Simulation summary

* Al2 Mn1 Sn1 (space group P1̄, no. 2): r2SCAN V/N 19 A^3/atom
* O5 Sn1 V2 (space group P6₃/mmc, no. 194): r²SCAN+U+rVV10 V/N 11 A^3/atom
* Ba1 I8 Na6 (space group Fm3̄m, no. 225): r2SCAN V/N 37 A^3/atom
* Cu15Fe3Sc16Ti2O37N2 (space group P-62m): r²SCAN+U V/N 12 A^3/atom
* Cs3 Pb4 Pd1 (space group Pmmn, no. 59): r2SCAN V/N 45 A^3/atom
* CaSi2Sb (space group P21/m): r2SCAN V/N 26 A^3/atom
* Ir3 O11 Sm3 (space group Pn3̄, no. 201): r2SCAN V/N 12 A^3/atom
* Ag1 N2 Na1 S2 Zr2 (space group Pm, no. 6): r²SCANh V/N 17 A^3/atom
* Mo1 O1 S3 Sr2 (space group P1̄, no. 2): r2SCAN V/N 22 A^3/atom
* Mg1 Sc2 Te4 (space group C2/m, no. 12): r²SCAN+rVV10 V/N 29 A^3/atom
* C2 Pb7 (space group P2₁/m, no. 11): r2SCAN V/N 28 A^3/atom
* Cu2 Hf1 O3 (space group C2, no. 5): r2SCAN V/N 12 A^3/atom
* C1 Ca2 (space group C2/m, no. 12), no spin: r2SCAN V/N 26 A^3/atom
* CuSiO3 (space group Amm2): r²SCAN+U+rVV10 V/N 13 A^3/atom; vs experimental value: CuSiO3 (R-3): volume 15.50 Å³/atom (diffraction)
* ordered Cs₀.₁₂₅Rb₀.₈₇₅Au (space group R3̄m, no. 166): r2SCAN V/N 43 A^3/atom
* iridium trioxide (IrO₃) (space group P4₂/mnm, no. 136): r²SCAN+rVV10 V/N 11 A^3/atom